crystal; symmetry; theory; volume [Å³/atom]; lab value
C54 TiGe2; Fddd; PBEsol; 16; volume 15.97 Å³/atom (diffraction)
sodium triselenide; Cmc21, #36; PBEsol; 24; -
La2RuFeSi2; P-4m2, #115; PBE; 21; -
antifluorite sodium oxide; -; PBEsol+D3(BJ); 13; volume 14.25 Å³/atom (diffraction)
ordered Cd0.5Zn0.5Al1.5Ga0.5O4; R3m, #160; LDA; 10; -
ordered K2Hf0.5Zr0.5F6; C2, #5; SevenNet-l3i5 (machine-learned potential); 15; -
YGe3; Cmcm; PBEsol; 20; -
diindium pentatelluride; Cmc21, #36; PBE+D3(BJ); 33; In2Te5 (C2/c): volume 35.19 Å³/atom (diffraction)
GaAlNP; R3m; PBE; 16; -
ScInAl2O6; Cm, #8; MACE-MPA-0 (machine-learned potential); 12; -
HfNb2Zr3C3N3; P31m; PBE; 12; -
rock-salt CdS; Fm-3m; r²SCAN; 20; CdS (F-43m): volume 24.81 Å³/atom (diffraction)
Ta2BP; R-3m, #166; SevenNet-0 (machine-learned potential); 14; -
ordered Pt2Ge0.25Si0.75; Pm, #6; LDA; 14; -
Nb2Cd3Sb2P2; Cmm2, #35; r²SCAN; 25; -
zinc-blende Si0.5Ge0.5; F-43m, #216; GFN1-xTB (tight binding); 23; -